We ran PBEsol on a film, in (010) orientation, of Ca₂VO₄ (~14 Å thick, indexed on the ordered crystal's axes) and found that its largest spin moment on one atom is 0.815 μB.
We ran LDA on Na2MoF6 [P-31m] and found that its density of states within about 0.4 eV of the Fermi level is 0.462 states/eV per atom, its spin polarisation near the Fermi level is 99.92 % and its largest spin moment on one atom is 1.611 μB.
When orthorhombic Zr₂MoGe₆ [C222, orthorhombic] is calculated with r²SCAN, the lattice constant a is 5.028 Å, the lattice constant b is 8.812 Å, the lattice constant c is 6.902 Å, the density is 7.756 g/cm³, the mean distance to the nearest neighbour is 2.679 Å and the shortest distance between two atoms is 2.660 Å.
When orthorhombic ordered In₂BiSe₀.₅S₀.₅ [F222, orthorhombic] is calculated with r²SCAN, the density is 7.517 g/cm³, the mean distance to the nearest neighbour is 2.844 Å, the mean distance from Se to its 6 nearest neighbours is 2.970 Å and the mean distance from S to its 6 nearest neighbours is 2.932 Å.
When Zr2Ni2Ag [P4/mbm] is calculated with optPBE-vdW, the density of states within about 0.4 eV of the Fermi level is 0.794 states/eV per atom.
We ran WC on the (110) surface of chalcopyrite silver indium diselenide [I-42d, tetragonal] (6.4 Å thick) and found that its electron affinity is 4.33 eV.
When hexagonal Zr₆CoSn₂ [P-62m, hexagonal] is calculated with LDA, the density of states within about 0.4 eV of the Fermi level is 1.084 states/eV per atom.
We ran r2SCAN+SOC on tetragonal Hf₄MoPd₃ [P4/mmm, tetragonal] (remark: doubtful: it includes the strain energy of another functional's geometry) and found that its energy of formation is -0.51 eV per atom.
We ran r2SCAN+rVV10 on Au substituting for Cu in CoAg2Cu [Cm] (1 in 9) and found that its density of states within about 0.4 eV of the Fermi level is 0.437 states/eV per atom, its spin polarisation near the Fermi level is -36.65 %, its net spin moment of the cell is 17.13 μB and its largest spin moment on one atom is 2.071 μB.
When a film, in (0001) orientation, of Mg₂CuAl (film thickness ~13 Å, plane indexed on the ordered lattice, Cd replacing the outermost Mg atoms) is calculated with PBEsol, the density of states within about 0.2 eV of the Fermi level is 0.369 states/eV per atom.
We ran PBEsol+DMFT on the (100) surface of monoclinic TlFeS₂ [C2/m, monoclinic] (5.0 Å thick) and found that its calculated band gap is 0.00 eV.
We ran HSE06 on a neutral Ce vacancy in CeNiSb2 [P4/nmm] (32-atom cell) and found that its density of states within about 0.4 eV of the Fermi level is 0.736 states/eV per atom.
When the Cu_Li defect (site 2 of 2) in Föppl-structure lithium peroxide (Cu doping level: 25%) is calculated with PBEsol+U, the calculated widest gap near the Fermi level is 2.098 eV and the calculated gap between filled and empty levels is 0.000 eV. In the lab, undoped LiO (P63/mmc) shows an optical gap of 3.0 eV (powder, 295 K, UV/Vis diffuse reflectance).
When the neutral V_C defect (site 2 of 2) in orthorhombic Zr₄C₃O [Cmmm, orthorhombic] (relative to the pure elements, supercell of 32 atoms) is calculated with r²SCAN, the defect formation energy is 1.65 eV.
We ran vdW-DF2 on the (100) surface of Mg4NiO5 [C2/m] (12.8 Å film) and found that its largest spin moment on one atom is 1.541 μB.
When orthorhombic Mo₂NbVSe₈ [Pmm2, orthorhombic] is calculated with MACE-MPA-0 (machine-learned potential) (remark: doubtful: it includes the strain energy of another functional's geometry), the energy of mixing from MoVSe4 and MoNbSe4 in the Pmma structure is 0.237 meV/atom.